First-principles data

lithium peroxide [P6̄m2] / r2SCAN / volume 8.2 Å³ per atom [experimental value: LiO (P63/mmc): volume 8.37 Å³/atom (diffraction)]
TiPdSi [Pnma] / PBEsol / bulk modulus 182 GPa